Simulation summary

| formula | space group | system | functional | remark | result | measured |
|---|---|---|---|---|---|---|
| Fe1 Sb1 Te1 | #14 | - | r²SCAN+rVV10 | - | E_f -0.01 eV/atom | - |
| BaBi2O4 | C2/m | interstitial Be | r²SCAN+rVV10, against HSE06's band edges | - | donor ionization energy 0.09 eV; distance of the deepest charge transition level from the closer band edge 0.49 eV | - |
| PbGa2Te4 | Cccm | - | the study of doping limits (r²SCAN+rVV10, against HSE06's band edges) | - | n-type dopability limit below the conduction-band minimum (CBM) 0.27 eV; Fermi-level limit for hole doping, measured upward from the top of the valence band 0.47 eV | - |
| As1 Ca3 P1 | #14 | - | r²SCAN+rVV10 | - | modulus of rigidity 27 GPa; tensile modulus 67 GPa | - |
| As2 Se1 Te2 | #166 | - | G0W0@r²SCAN, before the exciton | - | one-shot GW bandgap before subtracting the exciton binding energy 0.62 eV | - |
| Fe5 Ni3 | #65 | (010) surface | RPBE | - | surface energy per unit area 2.04 J m⁻² | - |
| As1 In1 Te3 | #14 | - | r²SCAN+rVV10 | - | crystallographic density D_x 5.34 g/cm^3; energy above the convex hull of competing phases 129 meV per atom; cohesive energy 2.73 eV/atom | - |
| K6 O7 Si2 | #14 | - | r²SCAN+rVV10 | - | E_f -2.41 eV/atom | - |
| Ge32 Rh1 Si31 | #215 | (211) surface | r2SCAN | - | surface energy per unit area 1.31 J m⁻² | - |
| Hf4ZrC4 | C2/m | (201) surface | r2SCAN | - | surface energy per unit area 2.38 J m⁻² | - |
| Ge3 Nb2 Zr3 | #193 | (10-12) surface | r2SCAN | - | E_vac − E_F 3.96 eV | - |
| luzonite-type InGa3P4 | P-43m | (210) surface | r²SCAN+rVV10 | - | surface energy per unit area 1.20 J m⁻² | - |
| ErAgSn | P63mc | (10-12) surface | RPBE | on the Sn side of (10−12), with the saddle 0.49 eV below the gas | E_a(H2O(g) dissociative adsorption, RPBE) 0.00 eV | - |
| Cu2 Mg1 Si1 Te4 | #121 | - | HSE06 | - | valence band complexity factor N_v*K* from HSE06 1.5; minimum effective mass of holes over all directions at the HSE06 level 0.41 m₀; largest principal hole effective mass (HSE06) 0.47 m₀; smallest HSE06-calculated vertical energy distance from the hole band to the next band near the VB edge 0.02 eV; assured HSE06 complexity factor for holes 1.5; assured m*_DOS,h (HSE06) 0.59 m₀ | - |
| F36 Pd1 Y11 | #1 | - | HSE06 | - | calculated band gap 3.23 eV | - |
| ScHf4TaGe4 | P4/m | (100) surface | r2SCAN | - | surface energy per unit area 1.62 J m⁻² | - |
| O10 Pb4 Ti1 | #2 | - | r2SCAN | - | mean atomic volume 13.2 Å³/atom | - |
| Ag1 Au1 I4 | #15 | neutral iodine vacancy, I-rich | r²SCAN+rVV10 | - | defect formation enthalpy ΔH_f 1.09 eV | - |
| Ca1 Hf1 N2 | #166 | - | r2SCAN | - | crystallographic density D_x 7.88 g/cm^3; energy above the convex hull of competing phases -183 meV per atom; cohesive energy 6.32 eV/atom | - |
| Ca1 Y1 | #166 | - | r2SCAN | - | modulus of rigidity 16 GPa; tensile modulus 40 GPa | - |
| Ge1 In1 Se3 | #162 | - | HSE06 | - | calculated direct gap E_g^dir 1.84 eV | - |
| L12 Pt3Cu | #221 | (211) surface | r²SCAN+rVV10 | - | E_vac − E_F 5.36 eV | - |
| Ga16 O32 Sn7 Tc1 | #8 | (11-1) surface | r2SCAN | may be polar | surface energy per unit area 1.03 J m⁻² | - |
| Ag1 Cr2 Te4 | #227 | - | r2SCAN | - | mean atomic volume 27.1 Å³/atom | volume 26.25 Å³/atom (diffraction) |
| In1 S4 Sc2 | #227 | - | r²SCANh | - | E_f -1.74 eV/atom | - |
| Ti1 V4 W1 | #12 | - | r2SCAN | - | maximum local moment m_max 1.30 Bohr magnetons; net magnetization 0.00 T; unsigned degree of spin polarisation at E_F 0.00 %; energy by which FM order is favored over the best competing order -45 meV per magnetic atom | - |
| PbY2O2 | I4/mmm | (103) surface | r2SCAN | - | surface energy per unit area 0.80 J m⁻² | - |
| Cu3 Na1 Se2 | #12 | - | r²SCAN+rVV10 | - | net magnetic moment μ 0.00 μB/atom | - |
| B1 Ni1 Ta1 | #189 | - | r2SCAN | - | compression modulus 287 GPa | - |
| Bi2 O7 Ta1 Y1 | #74 | - | r²SCANh | - | mean atomic volume 14.2 Å³/atom | - |
| Mn1 Pt5 | #65 | - | r²SCAN, for its lowest face | - | E_surf 1.74 J m⁻²; Φ 5.34 eV | - |
| ZrNbO4 | C2/m | - | r2SCAN | - | crystallographic density D_x 4.90 g/cm^3; energy above the convex hull of competing phases 110 meV per atom; cohesive energy 7.07 eV/atom | - |